DFT results

Formula; Space group; Functional; Result; experiment
NaSiBO4; I-4; HSE06; theoretical direct band gap 7.88 eV; -
Ca2OSe; Pmmm; HSEsol; "theoretical direct band gap 2.54 eV; theoretical SOC-corrected band gap 2.50 eV; crystallographic density D_x 3.64 g cm⁻³; energy relative to competing phases 62 meV atom⁻¹"; -
Ca3(BO3)2; R-3c; r²SCAN0; "theoretical direct band gap 7.95 eV; crystallographic density D_x 3.16 g cm⁻³; energy relative to competing phases -56 meV atom⁻¹"; density = 3.096 g/cm³ (calculated from X-ray cell)
ZnN2H4; I-42d; HSE06; "theoretical direct band gap 3.82 eV; crystallographic density D_x 2.23 g cm⁻³; energy relative to competing phases 11 meV atom⁻¹"; ZnN2H4 (phase not stated): density = 2.13 g/cm³ (298 K, amorphous powder)
Zn3Ca5Ge4O16; P-1; HSE06; "theoretical direct band gap 4.61 eV; theoretical SOC-corrected band gap 4.61 eV"; -
GdSnI8O23F; P1; HSE06; theoretical direct band gap 3.93 eV; -
BiScO4; P4/m; HSE06; "theoretical direct band gap 2.64 eV; crystallographic density D_x 5.49 g cm⁻³; energy relative to competing phases 132 meV atom⁻¹"; -
NbLu3O7; Cm; HSE06; theoretical direct band gap 4.52 eV; NbLu3O7 (alloy, Fm-3m): band gap = 3.8 eV (absorption edge in optical transmission)
ZrMg3Li2O6; Fddd; HSE06; "theoretical direct band gap 6.41 eV; theoretical SOC-corrected band gap 6.39 eV; crystallographic density D_x 3.92 g cm⁻³; energy relative to competing phases 35 meV atom⁻¹"; -
LiKGe2O5; P2_1/c; HSE06; "theoretical direct band gap 5.13 eV; theoretical SOC-corrected band gap 5.13 eV; crystallographic density D_x 3.43 g cm⁻³; energy relative to competing phases 11 meV atom⁻¹"; -
ScCsO2; Pna2_1; r2SCAN; theoretical direct band gap 4.43 eV; -
Sn2Cd2SbAs3; C2; HSE06; theoretical direct band gap 0.18 eV; -
ZrRuTe; F-43m; HSE06; theoretical direct band gap 1.82 eV; -
Ca12Te4O25; P1; HSE06; "theoretical direct band gap 4.47 eV; theoretical SOC-corrected band gap 4.46 eV"; -
Nb3YO6; P6_322; HSE06; theoretical direct band gap 2.20 eV; -
TiMnSr2O6; P4/mmm; HSE06; theoretical direct band gap 2.37 eV; -
Ag23CuS8Br8; Cm; r²SCANh; "theoretical direct band gap 1.70 eV; theoretical SOC-corrected band gap 1.48 eV; crystallographic density D_x 6.45 g cm⁻³; energy relative to competing phases 15 meV atom⁻¹"; -
CsSeH; Cmc2_1; HSE06; "theoretical direct band gap 3.83 eV; theoretical SOC-corrected band gap 3.73 eV; crystallographic density D_x 3.58 g cm⁻³; energy relative to competing phases 11 meV atom⁻¹"; -
Lu3TaO7; P-1; HSE06; theoretical direct band gap 5.11 eV; -
SnMn2O6; P-31m; HSE06; "theoretical direct band gap 3.24 eV; theoretical SOC-corrected band gap 3.08 eV"; -
ZrNiTe2; P3m1; r2SCAN; theoretical direct band gap 0.79 eV; -
Sr3Lu2Si3O12; Ia-3d; HSE06; theoretical direct band gap 5.21 eV; -
TiBaSe3; Pnma; HSE06; "theoretical direct band gap 0.59 eV; theoretical SOC-corrected band gap 0.53 eV"; TiBaSe3 (P31c): band gap = 0.2 eV (lowest absorption edge in polarised infrared transmission)
SiS2; P4_2/nmc; HSE06; theoretical direct band gap 3.09 eV; -